DFT results

Task: estimate the PBE result for cesium lead tribromide [I4/mcm].
Answer: calculated band gap 1.9 eV

Q: What does PET-OMat-S (machine-learned potential) give for Ti3HfCN3 [R3m]?
A: The shear modulus (Hill average) is 160.1 GPa, the Young's modulus (Hill average) is 397.3 GPa, the elastic constant C11 is 464.1 GPa, the elastic constant C12 is 147.4 GPa, the elastic constant C13 is 156.3 GPa and the elastic constant C33 is 448.9 GPa.

Experimentally, Na3Sb (α, P63/mmc) at ambient pressure has a band gap of 1.1 eV.
Q: What does HSE06@PBE give for hexagonal sodium antimonide (1.5 GPa)?
A: The calculated smallest direct gap is 1.216 eV.

Task: estimate the GFN1-xTB (tight binding) result for SnSi5C6 [P3m1].
Answer: lowest optical phonon at the zone centre (negative if imaginary) 81.20 cm⁻¹

Task: estimate the r2SCAN result for ordered YSc0.5Ga0.5N2 [R-3m].
Answer: volume 13 Å³/atom

Q: What does HSE06@PBE give for Sr2HfSnO6 [I4/m]?
A: The calculated smallest direct gap is 6.007 eV.

Task: estimate the PBE result for Ti5Al2C3 [R-3m].
Answer: density of states within about 0.2 eV of the Fermi level 0.305 states/eV per atom

Task: estimate the PBEsol+D3 result for ordered SnS1.25Se0.75 [Cm] (remark: doubtful).
Answer: hole mass (harmonic mean over directions) 0.550 m_e

Task: estimate the HSE06 result for Ge2Sc2Se5 [P-3m1].
Answer: calculated smallest direct gap 1.197 eV

Task: estimate the PBE+D3(BJ) result for BiNbTe4 [P-6m2].
Answer: calculated band gap 0.0 eV

Task: estimate the GFN1-xTB (tight binding) result for ordered Sn0.375Ge0.0625Si0.5625 [R3m] (-0.5% uniaxial deformation along [11-20]).
Answer: energy relative to the unstrained cell 0.008 meV/atom and uniaxial stress, positive in tension -0.118 GPa

Q: What does MACE-MPA-0 (machine-learned potential) give for SnNbGe2 [P-4m2]?
A: The lowest optical phonon at the zone centre (negative if imaginary) is 20.70 cm⁻¹.

Task: estimate the PBE result for KBiO2 [R-3m].
Answer: density 6.455 g/cm³, mean distance to the nearest neighbour 2.546 Å, lattice constant a 3.627 Å, lattice constant c 18.98 Å and mean distance from the O site to its 6 nearest neighbours 2.635 Å

Task: estimate the LDA result for HfZrO4 [P-4m2] (+1.6% biaxial strain in the (001) plane).
Answer: energy relative to the unstrained cell 10.38 meV/atom and mean in-plane stress, positive in tension 9.444 GPa

Task: estimate the SevenNet-0 (machine-learned potential) result for HfVW [Imma].
Answer: lowest optical phonon at the zone centre (negative if imaginary) 38.13 cm⁻¹

Task: estimate the PBEsol result for VMn2Al [P42/mmc] (remark: doubtful: it includes the strain energy of another functional's geometry).
Answer: energy relative to the Fm-3m order 33.76 meV/atom

Q: What does PBE+D3(BJ) give for BiVS4 [P-6m2] (spins ferromagnetic)?
A: The volume is 20 Å³/atom.

When La3GaBr3 (Pm-3m) is measured, the volume is 32.03 Å³/atom (diffraction).
Q: What does PBE give for La3GaBr3 [Pm-3m]?
A: The volume is 33 Å³/atom.

Q: What does r2SCAN give for BaPbZr2O6 [P4/mmm]?
A: The volume is 15 Å³/atom.

Task: estimate the MACE-MPA-0+D3(BJ) (machine-learned potential) result for ordered CuGa0.5Al0.5O2 [P-3m1] (remark: without LO-TO splitting).
Answer: highest zone-center phonon 748 cm-1

Q: What does r2SCAN give for WSiC2 [P3m1] (P3m1 order with 12% unlike pairs)?
A: The formation energy is 0.1 eV/atom.

Task: estimate the HSE06@PBE result for HfGeSiO6 [P2].
Answer: calculated band gap 6.3 eV

Q: What does PET-OMat-S (machine-learned potential) give for a 2D sheet of TiPtSTe3 (biaxial strain ε∥ = -0.75%)?
A: The energy relative to the unstrained cell is 0.846 meV/atom and the mean in-plane stress, positive in tension is -0.472 N/m.

Q: What does GFN1-xTB (tight binding) give for In5GaP6 [P3m1]?
A: The lowest optical phonon at the zone centre (negative if imaginary) is 31.04 cm⁻¹.

Task: estimate the PBE result for TiSnS2Se2 [Cm].
Answer: formation energy -0.7 eV/atom

Q: What does GFN1-xTB (tight binding) give for Al4PAs2Sb [Pmm2]?
A: The volume is 22 Å³/atom.

Task: estimate the SevenNet-l3i5 (machine-learned potential) result for Nb4CN3 [Pm-3m].
Answer: volume 11 Å³/atom

Task: estimate the GFN1-xTB (tight binding) result for ordered Ge0.375Si0.625 [Cmm2] (-0.8% uniaxial deformation along [010]).
Answer: volume 23 Å³/atom

Q: What does PET-OMat-S (machine-learned potential) give for Cd2AsI [R-3m] ((10-10)-plane biaxial strain: +1%)?
A: The energy relative to the unstrained cell is 0.811 meV/atom and the mean in-plane stress, positive in tension is 0.436 GPa.

Task: estimate the PBEsol result for pyrochlore Lu2Ti2O7 [Fd-3m] (at 2 GPa).
Answer: electron effective mass 0.94 m_e

Task: estimate the SCAN result for CsMn2P2 [I4/mmm] (remark: doubtful: it includes the strain energy of another functional's geometry).
Answer: formation energy -0.5 eV/atom

Task: estimate the PBE result for Sn2SbNbO6 [P4/mmm].
Answer: calculated band gap 0.0 eV